Computed values

Compound	Symmetry	System	experiment	Theory	Remark	V/N [Å³ per atom]
trigonal BaCa2P2	P-3m1	-	-	WC	-	30.0
rhombohedral La6BiS12	R-3	-	-	HSE06	-	27.5
BaCaIn2Al2Te8	P422	-3% biaxial strain in the (001) plane	-	rSCAN	-	34.3
TiTaRe2	Pmmm	-	-	PBEsol	-	15.3
BaZrPt	P4/nmm	-	-	PBEsol	-	27.7
orthorhombic Hg2ZnSeTe2	Imm2	under an applied pressure of 6 GPa	-	Stillinger-Weber (force field)	-	26.9
rhombohedral Sc4Au3In	R-3m	under an applied pressure of 1.5 GPa	-	r²SCAN	-	19.8
CsHS	P21/m	-	-	BEEF-vdW	-	33.4
cubic CuIn2	Fm-3m	-	-	PET-OMAD-S (machine-learned potential)	-	20.3
Ba2CuO2I	R-3m	-	Ba2CuO2I (P21/m): volume 28.10 Å³/atom (diffraction)	PET-OMAD-S (machine-learned potential)	-	27.1
monoclinic AlGaTe2	Cm	-	-	LDA	-	29.0
cubic InVO4	F-43m	-	InVO4 (Cmcm): volume 13.53 Å³/atom (diffraction)	PBEsol	-	26.3
Zr3AgZn2	P4mm	-	-	vdW-DF2	-	20.9
hexagonal BaCuSn	P-6m2	-	-	PBEsol	-	28.9
rhombohedral LaBiGa2O6	R3	-	-	PBEsol	-	11.8
monoclinic Y2SbSe	C2/m	-	-	r2SCAN+SOC	-	26.9
rhombohedral SrIn3	R-3m	-	-	vdW-DF-cx	doubtful: it relaxed to a cell whose proportions differ from the given one's by over 8%	29.9
Ta2Nb2CN	P3m1	+2% biaxial strain in the (0001) plane	-	r2SCAN+SOC	-	14.1
ZrTaSi	P-62m	-	-	r2SCAN+D3(BJ)-ATM+SOC	-	17.7
zinc-blende MgSe	-	under biaxial strain of +1.6% in the (001) plane	-	PBEsol	-	26.4
CaTl2I4	C2/m	-3.6% uniaxial strain along [010]	-	PBEsol	-	40.9
monoclinic Pt2AgAu	P2/m	under biaxial strain of -1% in the (001) plane	-	PET-MAD-S 1.6 (machine-learned potential)	-	16.0
Sn4Se7S	R3m	-	-	mBEEF	-	27.2
monoclinic Cd3Sc3As3SeS2	Cm	-	-	rVV10+SOC	-	28.1
monoclinic LaSe2	C2/m	-	-	HISS	-	29.6
rhombohedral KNbO3	R3m	under biaxial strain of +1% in the (11-20) plane	unstrained KNbO3 (P4mm): volume 12.98 Å³/atom (diffraction)	AM05	-	13.4
tetragonal Ag3BiS4	I-42m	-	-	BEEF-vdW	-	26.3
WV3N4	P3m1	-	-	PBEsol	-	10.7
Li3Ga	Fm-3m	at 3 GPa	-	AM05	-	14.6
hexagonal CoTe	P6_3/mmc	-	-	LDA	-	16.2
tetragonal FePd	I4_1/amd	under biaxial strain of -0.5% in the (001) plane	-	r²SCAN	-	13.7
full-Heusler MnCo2Al	-	-	-	HSE06	doubtful	13.4